formula	symmetry	system	functional	remark	result	measured
α-O	C2/m	at 4.5 GPa	mBJ	-	largest single-site spin moment (m_max) 0.884 μB	-
Y2Ge2Te7	C2/m, monoclinic	-	DFT (PBEsol)	-	density of states within about 0.4 eV of the Fermi energy 0.380 states/eV per atom	-
YUO4	P4/mmm, tetragonal	+2.4% biaxial strain in the (001) plane	hybrid DFT (HSE06)	doubtful	density of states within about 0.2 eV of the Fermi energy 0.122 states/eV per atom; spin polarization near the Fermi level 100 %	-
Rh3CuAl2	P3m1	-	r²SCAN+rVV10	doubtful: it includes the strain energy of another functional's geometry	formation energy from the elements -0.42 eV per atom	-
AlB2-type magnesium diboride	P6/mmm, hexagonal	-	DFT (PBEsol)	-	C13 33.28 GPa; C33 270.4 GPa; C44 77.44 GPa; Voigt-Reuss-Hill Poisson ratio ν_VRH 0.175; speed of sound (longitudinal, polycrystalline) 10.90 km s⁻¹; transverse sound velocity v_t of the polycrystalline aggregate 6.840 km s⁻¹	Poisson's ratio = 0.181 (ceramic, resonant ultrasound spectroscopy)
ZnTe (zinc telluride)	-	-	DFT (r2SCAN)	-	average volume per atom 28.6 Å³/atom	volume = 28.08 Å³/atom (diffraction)
BeZn3Se2Te2	Pmm2, orthorhombic	-	AM05	-	average volume per atom 23.8 Å³/atom	-
CdInBr3	Pnma, orthorhombic	-	DFT (LDA)	-	formation energy from the elements -1.06 eV per atom	-
Rb2K2SnBi2	R-3m, rhombohedral	-	DFT (r2SCAN)	-	calculated density 3.679 g/cm^3; average nearest-neighbor distance 3.387 Å; cell parameter a 6.266 Å; lattice constant c 31.29 Å; mean distance d_avg of the 2 nearest atoms from the Sn site 2.891 Å	-
RhAl2	Fm-3m, cubic	-	PET-MAD-S 1.6 (machine-learned potential)	-	bulk modulus B 118 GPa	-
Ti3FeS6	R-3, rhombohedral	-	SevenNet-0 (machine-learned potential)	-	average volume per atom 16.4 Å³/atom	-
Ga2B2N3As	Imm2, orthorhombic	-	rev-vdW-DF2	doubtful	hole effective mass (harmonic mean over directions) 0.630 m0	-